crystal  symmetry  system  method  remark  result  observed
TiNb3  Fm-3m  -  GGA-PBEsol  -  C44 14.46 GPa; Hill-averaged Poisson ratio 0.438; longitudinal sound speed in the polycrystalline material 4.928 km/s; transverse elastic wave velocity in the polycrystal 1.642 km/s; Debye temperature derived from elastic moduli 215.7 K  Ti0.25Nb0.75 (alloy, Im-3m): Debye temperature = 265 K (calorimetric, low-temperature specific heat)
YInO3  Pnma  -  r2SCAN-L  -  calculated minimum vertical band gap 3.077 eV  -
Ir1 Nb1 Pb1  No. 216  -  GGA-PBEsol  -  bulk modulus K 175 GPa  -
Ca3 Li2 Sr1  No. 99  -  OFR2  -  atomic volume 36 Å^3/atom  -
TiCoSi  P4/nmm  -  SevenNet-0 (machine-learned potential)  doubtful: it relaxed to a cell whose proportions differ from the given one's by over 8%  maximum zone-centre vibrational frequency of the computational cell 374.0 1/cm  -
As2 Mg1 P2  No. 14  -  BEEF-vdW  -  transverse elastic wave velocity in the polycrystal 2.966 km/s; Debye temperature derived from elastic moduli 348.0 K  -
CsYTeSe  R3m  -  GGA-PBEsol  -  formation energy per atom -1.6 eV per atom  -
Cu4 Fe1 S4  No. 121  -  r²SCAN  -  unit cell dimension a 5.334 Å; cell parameter along the c axis 10.53 Å; density 4.860 g cm⁻³; average nearest-neighbor distance ⟨d_NN⟩ 2.290 Å; shortest S–X distance (X in the first shell) 2.283 Å; longest S bond length in the first coordination shell 2.303 Å  -
Ni2VPO7  Cm  -  GGA-PBEsol  without LO-TO splitting  top zone-centre optical mode 1063 1/cm  -
Ag3 Cs3 P2  No. 166  -  BLYP  doubtful: it relaxed to a cell whose proportions differ from the given one's by over 8%  atomic volume 37 Å^3/atom  -
PbSnSeS  Pmm2  +3% biaxial strain in the (100) plane  r²SCAN  -  atomic volume 29 Å^3/atom  -
Cd1 Mg2 Se6 Zn3  No. 156  -  HLE17  -  directionally averaged hole effective mass (harmonic mean) 0.642 m_e  -
chalcopyrite MgSiAs2  -  -  DD-r2SCANH  -  calculated bandgap energy 2.0 eV  band gap = 1.83 eV
BaAuSn  P63/mmc  -0.75% biaxial strain in the (11-20) plane  HSEsol  -  calculated bandgap energy 0.0 eV  -
scheelite-type BaWO4  I41/a  at 3 GPa  GGA-PBEsol  -  static k value 9  BaWO4 (scheelite, I41/a) at ambient pressure: static permittivity = 8.1 (ceramic, at microwave frequency)
F6 K1 Li1 Zr1  No. 149  -  LDA  -  C33 36.37 GPa; C44 19.58 GPa; Hill-averaged Poisson ratio 0.316; longitudinal sound speed in the polycrystalline material 4.109 km/s; transverse elastic wave velocity in the polycrystal 2.131 km/s; Debye temperature derived from elastic moduli 289.1 K  -
stannite Cu2ZnGeSe4  No. 121  -3.6% uniaxial deformation along [100]  r²SCAN  doubtful: the gap is so narrow that the bands may be crossed or inverted  calculated bandgap energy 0.1 eV  unstrained Cu2ZnGeSe4 (phase not stated): band gap = 1.63 eV (direct)
F1 La1 Lu1 N1 Se1  No. 12  -  PET-MAD-S 1.6 (machine-learned potential)  -  Hill-averaged shear modulus G_H 31.04 GPa; Hill Young's modulus E_H 80.37 GPa; maximum zone-centre vibrational frequency of the computational cell 543.2 1/cm; Hill-averaged Poisson ratio 0.295; longitudinal sound speed in the polycrystalline material 3.929 km/s; transverse elastic wave velocity in the polycrystal 2.120 km/s  -
Mg5S4Te  R3m  -  rMS-RPBEl  doubtful: it includes the strain energy of another functional's geometry  formation energy per atom -1.3 eV per atom  -
Ge2 Pt1  No. 58  -  HSE  -  formation energy per atom -0.4 eV per atom  -
IrRhZnAl  F-43m  -  r²SCAN  -  ρ(300 K) 3 μΩ·cm  -
LuVO4  Cmcm  -  GGA-PBEsol  -  density 5.646 g cm⁻³; average nearest-neighbor distance ⟨d_NN⟩ 1.784 Å; unit cell dimension a 5.743 Å; b-axis length 8.605 Å; cell parameter along the c axis 6.902 Å; d_min(V–any atom) 1.666 Å  LuVO4 (zircon-type, I41/amd): density = 6.266 g/cm³ (single crystal, 296 K, X-ray density, single-crystal X-ray diffraction)
Mg3 Mo1 N4  No. 31  -  GGA-PBEsol  -  softest optical mode frequency at q = 0 (negative if unstable) 142.3 1/cm  -
Hf1 Ru4 V3  No. 123  -  r²SCAN  -  N(E) within ~0.2 eV of E_F 0.742 states/eV per atom; spin polarization P close to the Fermi level 52.57 %; max. atomic spin moment m_s 1.708 μB  -
Nb2 S7 Sr2  No. 36  -  MACE-MPA-0 (machine-learned potential)  doubtful: it relaxed to a cell whose proportions differ from the given one's by over 8%  Hill-averaged shear modulus G_H 13.74 GPa; Hill Young's modulus E_H 37.22 GPa; Hill-averaged Poisson ratio 0.354; longitudinal sound speed in the polycrystalline material 4.152 km/s; transverse elastic wave velocity in the polycrystal 1.974 km/s; Debye temperature derived from elastic moduli 225.9 K  -
Br1 Cl5 Cs2 Sn1  No. 107  -  PET-OMat-S+D3(BJ) (machine-learned potential)  without LO-TO splitting  top zone-centre optical mode 284 1/cm  -
SrInGeH  P3m1  -  GGA-PBEsol  -  bulk modulus K 46 GPa  -
Ni7 Rh1  No. 225  -  HSE  -  atomic volume 12 Å^3/atom  -
Mo1 Si2 Zr1  No. 25  -  GGA-PBEsol  -  softest optical mode frequency at q = 0 (negative if unstable) 162.2 1/cm  -
MnFe2Sn  Fm-3m  -  SevenNet-l3i5 (machine-learned potential)  not the ground state  atomic volume 13 Å^3/atom  -
As1 Bi2 Ca4 Sb1 Zn2  No. 8  -  PET-OMAD-S (machine-learned potential)  -  atomic volume 27 Å^3/atom  -
Ca2 S1 Se2 Sn1  No. 44  (001) in-plane biaxial strain of +0.75%  r²SCAN  -  softest optical mode frequency at q = 0 (negative if unstable) -32.03 1/cm; average ε_∞ 8.797; orientationally averaged refractive index in the long-wavelength limit 2.966  -